How well do first-principles methods describe In2O(PO4) (P-1)?

Volume
- measured: 12.28 Å³/atom (diffraction)
- calculated, DFT (PBEsol): 12.54 Å³/atom
- calculated, HSEsol: 12.23 Å³/atom
- calculated, DFT (PBE): 13.13 Å³/atom
- calculated, AFQMC on the volume (with the RPA's size correction): 12.35 Å³/atom
- calculated, r2SCAN meta-GGA: 12.54 Å³/atom
- calculated, DFT-LDA: 12.1 Å³/atom
- calculated, MACE-MPA-0 (machine-learned potential): 13.18 Å³/atom
- calculated, SevenNet-l3i5+D3(BJ) (machine-learned potential): 12.75 Å³/atom
- calculated, MACE-MPA-0+D3(BJ) (machine-learned potential): 12.8 Å³/atom
- calculated, r²SCAN+rVV10: 12.35 Å³/atom